Computed values

formula  space group  case  functional  remark  result  measured
Sc₂CaO₄  Fd-3m  -  PBEsol  -  elastic stiffness c44 74.93 GPa; VRH Poisson's ratio 0.342; longitudinal sound speed in the polycrystalline material 7.761 km s⁻¹; transverse elastic wave velocity in the polycrystal 3.803 km s⁻¹; Debye temperature from elastic wave velocities 539.3 K  -
V₅Ta  Cmmm  -  PBEsol  -  near-Fermi-level density of states (DOS, window half-width ≈ 0.2 eV) 1.617 states/eV per atom; shear modulus (VRH average) 39.99 GPa; isotropic Young's modulus in the Voigt–Reuss–Hill (VRH) scheme 112.3 GPa; free-carrier plasma energy averaged over all directions 6.439 eV; mean ρ0 × λ over crystal directions 4.569 10⁻¹⁶ Ω m²; VRH Poisson's ratio 0.405  -
ZrHfBr₅Cl  Cm  -  rVV10  -  near-Fermi-level density of states (DOS, window half-width ≈ 0.4 eV) 0.600 states/eV per atom; shear modulus (VRH average) 10.78 GPa; isotropic Young's modulus in the Voigt–Reuss–Hill (VRH) scheme 27.06 GPa; Γ-point frequency of the computational cell's topmost phonon branch 283.7 1/cm; ΔE_mix vs. Amm2 Zr₂Br₅Cl and Amm2 Hf₂Br₅Cl -3.639 meV/atom; VRH Poisson's ratio 0.255  -
B₂NP  P3m1  +3% biaxial strain parallel to (11-20)  PBEsol  -  calculated Eg 0.00 eV  -
Al₂BeSe₄  I-4  -  r2SCAN+rVV10  -  average volume per atom 22.1 Å^3/atom  -
AlCo₂Si  Fm-3m  -  vdW-DF2  -  compression modulus 173 GPa  -
Ga₂S₂Te  I4₁md  -  LDA  -  formation enthalpy -0.61 eV atom⁻¹  -
CuRh2Al  Fm-3m  -  PBEsol  -  calculated Eg 0.00 eV  -
YSi₂  P6/mmm  shear strain of +3.6% between the [0001] and [1-100] directions  SevenNet-0 (machine-learned potential)  without LO-TO splitting  ω_max(Γ) 318 1/cm  -
SnZnAu₂Sr  I-4m2  -  HSE06  without LO-TO splitting  ω_max(Γ) 152 1/cm  -
GaV₂Ta  P4/mmm  -  PBEsol  -  compression modulus 185 GPa  -
AgInTe2  I-42m  +0.5% biaxial strain in the (110) plane  r2SCAN  without LO-TO splitting  ω_max(Γ) 207 1/cm  unstrained AgInTe2 (I-42d): highest zone-centre phonon 168 cm⁻¹ (far-infrared reflectivity)